Task: estimate the strained cells' levels (r2SCAN, without spin-orbit coupling) result for ordered Cd<sub>0.25</sub>Zn<sub>0.75</sub>S (space group I-42m) (temperature: 900, bands: hse06, carriers: holes, doping: 19).
Answer: valence-band deformation potential 2.0 eV

Task: estimate the Boltzmann equation in r2SCAN+rVV10 result for Cd<sub>2</sub>HgTe<sub>3</sub> (space group Cmc2<sub>1</sub>).
Answer: ratio of coherence conductivity κ<sub>c</sub> to total lattice thermal conductivity κ<sub>L</sub> at 300 K (BTE with the r2SCAN functional) 12.88 %, r2SCAN Boltzmann-transport lattice thermal conductivity anisotropy (highest/lowest direction) at 300 K 1.24, lowest directional κ<sub>L</sub> at 300 K (r2SCAN, phonon BTE) 0.79 W m-1 K-1, average phonon linewidth-to-frequency ratio at 300 K from the Boltzmann transport equation with r2SCAN 5.53 % and direction-averaged lattice contribution to the thermal conductivity at 300 K from Boltzmann transport theory at the r2SCAN level 0.86 W m-1 K-1

Task: estimate the HSE06 hybrid DFT result for F<sub>6</sub>Fe<sub>2</sub>Li (space group P4<sub>2</sub>nm) (temperature: 300).
Answer: proportion of heat-carrying phonon scattering due to 4-phonon interactions at 300 K (Peierls-Boltzmann equation, HSE06 hybrid functional) 10.1 % and phonon mean-free-path at a normalised accumulated thermal conductivity of 0.5 at 300 K (Peierls–Boltzmann equation, HSE06) 8.0 nm

Q: What does r2SCAN meta-GGA give for AlFe<sub>4</sub>Ge (space group C2/m)?
A: The net magnetization is 1.7 μ_B/atom.

Q: What does r2SCAN with independent particles and HSE06's gap give for La2Zr2O5Se2 (space group I4/mmm)?
A: The Abbe's number is 16.7, the spread of the absorption onset energy E<sub>onset</sub> between polarisations is 0.71 eV, the electronic contribution to the relative permittivity at the independent-particle level is 5.24, the maximum theoretical power conversion efficiency (PCE) of a solar absorber layer 500 nm thick is 2.8 % and the α at λ = 589 nm is 0.00 per μm.

Q: What does r2SCAN meta-GGA give for MoW<sub>6</sub>(40-41) (space group R-3)?
A: The work function φ is 4.3 eV.

Task: estimate the r2SCAN, quasi-harmonic to first order result for Mg<sub>9</sub>Ni<sub>4</sub>Y<sub>11</sub> (space group Cmmm).
Answer: r2SCAN-calculated average linear thermal expansivity at T = 300 K 13.49 ppm/K, mean linear CTE (300–1000 K, r2SCAN) 14.2 ppm/K, r2SCAN Grüneisen parameter γ at 300 K 1.23 and constant-volume thermal pressure coefficient at 300 K from the r2SCAN functional 2.02 MPa/K

Q: What does DD-r2SCANH with spin-orbit coupling give for InNb3O9 (space group P21)?
A: The DD-r2SCANH minimum direct gap minus fundamental gap is 0.13 eV.

Task: estimate the r2SCAN meta-GGA result for Cu<sub>2</sub>InS<sub>3</sub>(010) (space group Cc).
Answer: work function φ 5.7 eV

Q: What does r2SCAN meta-GGA give for Ba<sub>2</sub>CuSn<sub>3</sub> (space group Fmmm)?
A: The rigidity modulus is 29 GPa and the E is 70 GPa.

Q: What does r2SCAN meta-GGA give for CNTi<sub>4</sub>(001) (space group Imma)?
A: The surface energy γ is 1.9 J/m².

Task: estimate the r2SCAN+U result for scheelite-type MoO<sub>4</sub>Sr (space group I4<sub>1</sub>/a) (temperature: 300).
Answer: largest principal value of the r2SCAN+U BTE lattice thermal conductivity tensor at 300 K 3.87 W m-1 K-1, orientation-averaged κ<sub>ph</sub> at 300 K with all elements monoisotopic (Boltzmann transport, r2SCAN with a Hubbard U correction) 3.74 W m-1 K-1, four-phonon contribution to the total scattering rate of heat-carrying phonons at 300 K (BTE, r2SCAN+U) 7.8 %, mean free path at which the normalized cumulative κ<sub>ph</sub> reaches 0.5 at 300 K in r²SCAN+U BTE calculations 16.4 nm, a-axis lattice thermal conductivity κ<sub>lat</sub> at 300 K (r2SCAN+U, phonon BTE) 3.87 W m-1 K-1 and r2SCAN+U phonon thermal conductivity in the b direction at 300 K from the Boltzmann transport equation 3.87 W m-1 K-1
Experiment gives MoO4Sr (I41/a) a thermal conductivity of 4.2 W/(m K) (in the basal plane, 300 K).

Task: estimate the DFT (PBEsol) result for LiNbO3-type O<sub>3</sub>SnZn (space group R3c).
Answer: calculated density 6.84 g cm⁻³ and signed distance to the hull of all other phases (positive above) 30 meV per atom

Task: estimate the r2SCAN meta-GGA result for C<sub>5</sub>MoTi<sub>4</sub> (space group P6<sub>3</sub>/mmc).
Answer: mean linear thermal expansion coefficient at 300 K within the full quasi-harmonic approximation (r2SCAN) 5.7 ppm/K and degree of cancellation of the positive thermal expansivity contribution by negative-γ phonon modes at T = 300 K (r2SCAN meta-GGA) 0.00 %

Task: estimate the G0W0@r2SCAN result for AuLi<sub>3</sub>Tl<sub>2</sub> (space group P4/mmm).
Answer: G0W0 electron lifetime at 2 eV 6.2 fs, λ<sub>IMFP</sub> of electrons at an energy of 2 eV (G0W0) 8.2 nm, λ<sub>IMFP</sub> of electrons at an energy of 5 eV (G0W0) 2.1 nm, quasihole lifetime at 2 eV from one-shot GW 5.3 fs and G0W0 hole inelastic mean free path at 2 eV 4.2 nm

Task: estimate the G0W0@r2SCAN result for CrRu<sub>3</sub> (space group P6<sub>3</sub>/mmc).
Answer: G0W0 electron lifetime at 2 eV 6.9 fs, λ<sub>IMFP</sub> of electrons at an energy of 2 eV (G0W0) 1.76 nm, λ<sub>IMFP</sub> of electrons at an energy of 5 eV (G0W0) 1.4 nm, quasihole lifetime at 2 eV from one-shot GW 5.0 fs and G0W0 hole inelastic mean free path at 2 eV 1.5 nm

Task: estimate the r2SCAN meta-GGA result for HfW3N4 (space group Pm-3m).
Answer: ratio of the two largest principal plasma energies (smaller/larger) 1, α<sub>sol</sub> (flat surface) 17 %, luminous transmittance in daylight (10 nm film) 37 %, localized surface plasmon resonance quality factor −ε<sub>1</sub>/ε<sub>2</sub> at 633 nm 3.25, power reflection coefficient at 633 nm 89 % and reflectivity difference ΔR between polarisations at λ = 633 nm 0 points

Q: What does r2SCAN meta-GGA give for Pd<sub>7</sub>Se<sub>2</sub> (space group P2<sub>1</sub>/c)?
A: The avg. imaginary dielectric constant from band-to-band transitions (800–2500 nm) is 40.3, the average C<sub>abs</sub>/V of a small sphere in water (λ = 700–1350 nm) is 5.6 μm² per μm³ and the average C<sub>abs</sub>/V of a small sphere in water (λ = 400–700 nm) is 16.8 μm² per μm³.

Q: What does r2SCAN meta-GGA give for ErFe6Al6 (space group Immm)?
A: The bulk modulus K is 120 GPa.

Task: estimate the r2SCAN+rVV10 result for ordered Mg<sub>0.5</sub>Cd<sub>0.5</sub>Se (space group Pna2<sub>1</sub>) (temperature: 300).
Answer: κ<sub>L</sub> along c at 300 K (r2SCAN-BTE) 4.79 W m-1 K-1

Q: What does DFT-LDA give for Zr4FeN2 (space group Cmcm) (compare: mixture)?
A: The DFT-LDA atomic volume is 14.26 Å³ per atom, the E<sub>form</sub> calculated within the LDA is -1.326 eV atom⁻¹ and the LDA max. site moment is 0.00 μ_B.

Task: estimate the Boltzmann equation in the hybrid HSE06, with Be's mass set to 65.4 result for As<sub>3</sub>Be<sub>2</sub>PSi<sub>2</sub> (space group C2) (temperature: 300, mass of: Be, mass: 65.4).
Answer: κ<sub>C</sub>/(κ<sub>P</sub> + κ<sub>C</sub>) at T = 300 K (phonon BTE, HSE06, mass substitution on one element) 0.13 %, relative contribution of four-phonon processes to the scattering of heat-carrying modes at 300 K, from the HSE06 Boltzmann transport equation with the atomic mass of one element modified 5.3 %, κ<sub>L</sub>-weighted median phonon MFP at 300 K (HSE06 BTE, one element's atomic mass modified) 272.3 nm, a-axis lattice thermal conductivity at 300 K (BTE, HSE06, atomic mass of one element modified) 39.47 W m-1 K-1, BTE-calculated LTC along the b axis at 300 K using the HSE06 hybrid functional with one element assigned a different mass 40.41 W m-1 K-1 and HSE06 phonon thermal conductivity in the c direction at 300 K from the Boltzmann transport equation with the mass of one atomic species changed 39.32 W m-1 K-1

Task: estimate the r2SCAN meta-GGA result for Ag<sub>2</sub>As<sub>2</sub>Ba (space group I4/mmm).
Answer: net magnetization 0.0 μ_B/atom

Q: What does r2SCAN+rVV10 give for H<sub>14</sub>NaO<sub>24</sub>P<sub>8</sub>Sc<sub>3</sub> (space group P-1)?
A: The calculated density is 2.40 g cm⁻³, the signed distance to the hull of all other phases (positive above) is 4 meV per atom and the cohesive energy is 4.87 eV atom⁻¹.

Q: What does a learned potential, harmonic, on a structure that the potential relaxed and DFT didn't give for GeH<sub>6</sub>Na<sub>2</sub>O<sub>6</sub> (space group P-3)?
A: The wavenumber of the lowest-lying q = 0 optical phonon computed with an ML potential (negative for an unstable mode) is 126 cm-1, the highest zone-centre mode wavenumber from an ML force field neglecting LO/TO splitting is 3750 cm-1, the lowest cell-doubling zone-boundary phonon frequency (MLIP, imaginary modes shown as negative) is 62 cm-1, the MLIP minimum phonon frequency ω<sub>min</sub> (negative if imaginary, otherwise 0) is 0 cm-1, the maximum phonon frequency (machine-learning potential) is 3790 cm-1 and the first moment of the normalised phonon DOS from a machine-learned potential is 912 cm-1.

Task: estimate the r2SCAN+rVV10 result for HfLaRh (space group P4/nmm).
Answer: volume per atom 24 Å³ per atom

Q: What does r2SCAN meta-GGA give for TiPN3 (space group C2/c)?
A: The energy of the next band above the CBM at the same k-point, relative to the CBM is 0.75 eV, the closest approach in energy of the top valence band to the next lower band around the VBM is 0.00 eV, the effective hole mass m<sub>h</sub>* along the direction of smallest mass is 0.73 mₑ, the hole effective mass in the heaviest direction is 1.84 mₑ, the depth of the highest opposite-spin valence state below the valence band maximum is 0.00 eV and the separation ΔE between the top valence band and the next lower band at the hole band edge is 0.02 eV.

Task: estimate the optB86b-vdW result for PbSe<sub>2</sub> (space group P6<sub>3</sub>mc).
Answer: calculated bandgap energy 0.0 eV

Q: What does r2SCAN+U with the gap of HSE06, with independent particles give for Cu<sub>3</sub>O<sub>14</sub>V<sub>4</sub>Zn (space group P1) (gap: HSE06, wavelength: 193, period: 100, width: 30, height: 210)?
A: The real part of the film's complex refractive index at 193 nm is 2.28 and the k (film, λ = 193 nm) is 1.07.

Task: estimate the HSE06 hybrid DFT result for chalcopyrite AlLiTe<sub>2</sub>.
Answer: highest principal lattice thermal conductivity at 300 K from the Peierls–Boltzmann equation with the HSE06 hybrid functional 8.74 W m-1 K-1

Q: What does DFT (PBEsol) give for Ac3Bi2Te (space group Immm)?
A: The calculated bandgap energy is 0.0 eV.

Q: What does r2SCAN meta-GGA give for ordered Mg<sub>0.5</sub>Hg<sub>0.5</sub>Te (space group R3m)?
A: The r2SCAN-BTE κ<sub>l</sub> ∥ a at 300 K is 2.01 W m-1 K-1, the BTE-calculated b-direction phonon thermal conductivity κ<sub>ph</sub> at 300 K in r2SCAN is 2.01 W m-1 K-1, the κ<sub>L</sub> along c at 300 K (r2SCAN-BTE) is 1.32 W m-1 K-1, the mean free path above which phonons carry half of the heat at 300 K (Boltzmann transport, r²SCAN) is 22.6 nm, the Tr(κ<sub>L</sub>)/3 of the isotopically pure material at 300 K (BTE, r2SCAN functional) is 1.80 W m-1 K-1 and the relative weight of four-phonon processes in the scattering of heat-conducting phonons at 300 K (r2SCAN Boltzmann transport) is 31.1 %.